Simulation summary

Within r2SCAN+rVV10, the (110) surface of monoclinic Sr2Rh2Sb (C2/c, No. 15) is found to have a work function Φ of 2.47 eV. Within QSGW, monoclinic ZrSe3 (P2_1/m, No. 11) is found to have an Eg^dir (QSGW) of 1.42 eV. Within G0W0 with spin-orbit coupling, monoclinic ordered Mg0.8Zn0.2O (C2/m, No. 12) is found to have a calculated band gap Eg of 6.52 eV. Hf15CdGe16 (Cm) was studied in DFT-r2SCAN, where its bulk modulus K equals 130 GPa. Within r2SCAN+rVV10, a neutral Ge vacancy in Sc2GeTe4 (R-3m) is found to have a change in net magnetic moment per vacancy of 0.00 μ_B. Within DFT-r2SCAN, triclinic Zr16O31 (P1, No. 1) (spin-unpolarized) is found to have an enthalpy of formation of -3.68 eV per atom. monoclinic Cd2Sn2Sb3P (C2, No. 5) was studied in the study of doping limits (r2SCAN, against HSE06's band edges), where its n-type pinning energy below the CBM equals -0.49 eV, its Fermi-level limit for hole doping, measured upward from the top of the valence band equals -0.15 eV and its lower of the n-type and p-type doping limits equals -0.49 eV. Within DFT-r2SCAN, TiNb4C4 (C2/m) is found to have an enthalpy of formation of -0.77 eV per atom. Within DFT-HSE06, monoclinic Pb2CdO2I2 (C2/m, No. 12) is found to have a calculated band gap Eg of 3.03 eV. AlB2-type ScZn2 was studied in DFT-r2SCAN, where its shear modulus of elasticity equals 60 GPa and its Young's modulus equals 146 GPa. tetragonal Sc3SiTe2 (I4/mmm, No. 139) was studied in DFT-r2SCAN, where its mean surface energy of the equilibrium morphology equals 0.34 J m-2, its area fraction of the dominant facet family in the Wulff shape equals 55 %, its flatness of the equilibrium crystal shape equals 2.42, its particle elongation (Gibbs–Wulff construction) equals 1, its equilibrium morphology sphericity equals 0.73 and its energy of formation for a particle 5 nanometres in size equals -1.058 eV per atom. Within DFT-HSE06, monoclinic Nd2MgZrO6 (P2_1/c, No. 14) (remark: 4f levels left out) is found to have a calculated direct gap Eg^dir of 6.00 eV and a bandgap calculated with spin–orbit coupling (SOC) of 5.89 eV. Mg2ZnAs2 (P3m1) was studied in G0W0@r2SCAN (with r2SCAN's spin-orbit coupling added), where its calculated lowest direct G₀W₀ quasiparticle gap including SOC equals 1.62 eV and its calculated G₀W₀+SOC gap difference Eg(direct) − Eg(fundamental) equals 0.26 eV. Within r2SCAN+DMFT at 600 K with a fixed double counting, Fe7Ni2 (P-3m1) (double counting: fixed, kelvin: 600) is found to have a minimum of the magnetic-ion character at the VBM and at the CBM (DMFT, 0 if gapless or if the gap is set by a wide band) of 0.00 %. Interstitial N in Cu2SiTe2Se (Cmc21) was studied in a hydrogen-like model (on r2SCAN's band mass) (remark: a hydrogen-like estimate), where its acceptor ionization energy ΔEA from the valence band edge equals 0.04 eV. Within DFT-r2SCAN, cubic Zr4Co7Ge6 (Im-3m, No. 229) is found to have a magnetization M of 0.06 μB per atom. Experimentally, ZnSe (F-43m) has a formation enthalpy of -163 kJ/mol (298 K). Within r2SCAN+rVV10, zinc-blende ZnSe (F-43m) is found to have an enthalpy of formation of -0.82 eV per atom. orthorhombic ordered Sc0.5In0.5N (Pmc2_1, No. 26) was studied in DFT-HSE06, where its electron complexity factor (HSE06) equals 1, its minimum eigenvalue of the electron effective mass tensor at the HSE06 level equals 0.24 m0, its effective mass m* of electrons along the axis of largest mass from the HSE06 hybrid functional equals 0.44 m0, its minimum same-k energy spacing from the lowest conduction band to the next near the conduction band minimum in HSE06 equals 1.91 eV, its assured n-type complexity factor calculated with the HSE06 hybrid functional equals 1 and its assured conduction-band density of states effective mass at the HSE06 level equals 0.35 m0. Sc4GaS3 (I4/mmm) was studied in r2SCAN+rVV10, where its ρ equals 3.91 g/cm3, its energy relative to the most stable decomposition products equals 25 meV atom⁻¹, its cohesive energy per atom equals 5.42 eV per atom and its total density of states (TDOS) at EF equals 0.24 per eV per atom. Li2Ta3N5 (C2/m) was studied in DFT-r2SCAN, where its ρ equals 10.49 g/cm3, its energy relative to the most stable decomposition products equals 19 meV atom⁻¹, its cohesive energy per atom equals 6.37 eV per atom and its total density of states (TDOS) at EF equals 0.15 per eV per atom. The (100) surface of orthorhombic Y3Cu9Al2 (Immm, No. 71) was studied in DFT-r2SCAN, where its E_surf equals 1.49 J m-2. tetragonal BaSr4Au2O8 (I4/mmm, No. 139) (temperature: 300, carriers: electrons, doping: 19) was studied in DFT-r2SCAN, where its AMSET-calculated n-type mobility at 300 K along the axis with the second-highest mobility equals 30 cm²/(V s), its Fröhlich scattering fraction for electrons in the impurity-free crystal at 300 K equals 100 %, its Fröhlich scattering rate for electrons in the pristine material at 300 K equals 128.4 per ps, its electron drift mobility μ computed using AMSET at a carrier density of 10¹⁹ cm⁻³ and 300 K equals 38 cm²/(V s), its electron conductivity σn at 300 K (10¹⁹ electrons/cm³, AMSET) equals 60 S/cm and its peak n-type thermoelectric power factor S²σ at 300 K along the most favorable axis, from AMSET equals 5.6 μW/(cm K²). Within r2SCAN+rVV10, hexagonal Ca3AgAl3Ge2 (P-62m, No. 189) is found to have a shear modulus of elasticity of 41 GPa and a Young's modulus of 98 GPa. In the lab, CdAl2O4 (Fd-3m) shows a formation enthalpy of -1917 kJ/mol, or -2.838 eV/atom (298 K, Kubaschewski's thermochemical tables). Within DFT-r2SCAN, spinel CdAl2O4 (Fd-3m) is found to have an enthalpy of formation of -2.71 eV per atom. Within r2SCAN+U, triclinic Gd3CuO6 (P-1, No. 2) is found to have a shear modulus of elasticity of 59 GPa and a Young's modulus of 155 GPa. NaCaSc3Te6 (C2) was studied in r2SCAN+rVV10, where its calculated direct gap Eg^dir equals 1.47 eV. Within DFT-r2SCAN, tetragonal Zr4CoPd (P4/mcc, No. 124) is found to have a shear modulus of elasticity of 22 GPa and a Young's modulus of 61 GPa. The (100) surface of A15 Nb3In was studied in DFT-r2SCAN, where its E_surf equals 1.98 J m-2. anatase TiO2 (I41/amd) (ion: O, by: vacancy, directions: 3) was studied in r2SCAN (on a learned potential's structures, which DFT didn't relax again where its forces were small, with any size correction from that potential's own relaxations), where its Em (O vacancy, 3D) equals 1.38 eV. cubic Sc3Ni6Ge2 (Im-3m, No. 229) was studied in DFT-r2SCAN, where its average vacancy-set energy equals 1.66 eV. monoclinic Sc2Ta2C3 (C2/m, No. 12) was studied in DFT-r2SCAN, where its magnetization M equals 0.00 μB per atom. Cs2CrH5 (P4/mmm) was studied in r2SCAN+rVV10, where its magnetization M equals 0.00 μB per atom.